* W<sub>2</sub>Ta [#164]: PET-OMat-S (machine-learned potential) (remark: without LO-TO splitting) highest zone-center phonon frequency 183 cm⁻¹
* MnFe<sub>2</sub>Pd<sub>3</sub>Ni<sub>6</sub> [#25]: PET-OMat-S (machine-learned potential) (remark: without LO-TO splitting) highest zone-center phonon frequency 254 cm⁻¹
* In<sub>2</sub>PSb [#21]: PBEsol (remark: without LO-TO splitting) highest zone-center phonon frequency 215 cm⁻¹
* InGa2As3 [I-4m2]: CHGNet 0.3.0 (machine-learned potential) (remark: without LO-TO splitting) highest zone-center phonon frequency 180 cm⁻¹
* molybdomenite (lead selenite): r²SCAN+rVV10 (remark: without LO-TO splitting) highest zone-center phonon frequency 794 cm⁻¹
* K<sub>4</sub>ZnBiAs [#160], -1% biaxial strain in the (10-10) plane: PET-OMAD-S (machine-learned potential) (remark: without LO-TO splitting) highest zone-center phonon frequency 306 cm⁻¹
* In<sub>2</sub>PAs [#115], +2.25% biaxial strain in the (001) plane, other dimensions held: PET-OMat-S (machine-learned potential) (remark: without LO-TO splitting) highest zone-center phonon frequency 264 cm⁻¹
* CdZn<sub>2</sub>S<sub>2</sub>Te [#44], on the lattice of MgZn2S2Te: PBE (remark: without LO-TO splitting) highest zone-center phonon frequency 289 cm⁻¹
* CoSe [P63/mmc], at 1.5 GPa: PBE (remark: without LO-TO splitting) highest zone-center phonon frequency 228 cm⁻¹
* hcp ruthenium: CHGNet 0.3.0 (machine-learned potential) (remark: without LO-TO splitting) highest zone-center phonon frequency 100 cm⁻¹
* CuIn<sub>2</sub>AsS<sub>2</sub> [#119]: PBE+D3(BJ) (remark: doubtful: differences from other cells or methods may come from unequal k-meshes, smearings or other settings; without LO-TO splitting) highest zone-center phonon frequency 304 cm⁻¹
* Cu<sub>2</sub>ScN<sub>2</sub>I [#119]: SevenNet-l3i5 (machine-learned potential) (remark: without LO-TO splitting) highest zone-center phonon frequency 498 cm⁻¹
* wurtzite GaAs [P63mc], +1.2% uniaxial strain along [11-20]: Tersoff (force field) (remark: without LO-TO splitting) highest zone-center phonon frequency 347 cm⁻¹ [experiment: GaAs (P63mc): highest zone-centre phonon 267 cm⁻¹ (nanostructure, Raman scattering at room temperature)]
* InGaN<sub>2</sub> [#156]: PET-OMAD-S (machine-learned potential) (remark: without LO-TO splitting) highest zone-center phonon frequency 640 cm⁻¹
* Hf<sub>2</sub>SnO<sub>6</sub> [#164]: PET-MAD-S 1.6+D3(BJ) (machine-learned potential) (remark: without LO-TO splitting) highest zone-center phonon frequency 598 cm⁻¹
* Au2AgGa [P-6m2]: SevenNet-l3i5 (machine-learned potential) (remark: doubtful: it relaxed to a cell whose proportions differ from the given one's by over 8%; without LO-TO splitting) highest zone-center phonon frequency 176 cm⁻¹
* AlBN<sub>2</sub> [#156], +1.5% shear strain between [1-100] and [11-20]: PBE (remark: without LO-TO splitting) highest zone-center phonon frequency 1003 cm⁻¹
* wurtzite SiGe [P63mc], +2.4% biaxial strain in the (10-10) plane: Tersoff (force field) (remark: without LO-TO splitting) highest zone-center phonon frequency 437 cm⁻¹ [experiment: Si0.5Ge0.5 (diamond-type random alloy, Fd-3m): highest zone-centre phonon 490 cm⁻¹ (film, 300 K, Raman scattering)]
* SnWO<sub>5</sub> [#6]: PBE (remark: without LO-TO splitting) highest zone-center phonon frequency 844 cm⁻¹
* SnSiO<sub>4</sub> [#65], +1% uniaxial strain along [001], other dimensions held: PBE (remark: without LO-TO splitting) highest zone-center phonon frequency 791 cm⁻¹
* MgZnO<sub>2</sub> [#122], +0.5% biaxial strain in the (100) plane: PBEsol (remark: without LO-TO splitting) highest zone-center phonon frequency 544 cm⁻¹
* Ni<sub>6</sub>GaSi<sub>2</sub> [#189]: PET-OMat-S (machine-learned potential) (remark: without LO-TO splitting) highest zone-center phonon frequency 386 cm⁻¹
* Ga<sub>3</sub>P<sub>2</sub>As [#156]: PET-OMat-S (machine-learned potential) (remark: without LO-TO splitting) highest zone-center phonon frequency 355 cm⁻¹
* TlAl<sub>2</sub>P<sub>3</sub> [#119]: PET-OMat-S (machine-learned potential) (remark: without LO-TO splitting) highest zone-center phonon frequency 411 cm⁻¹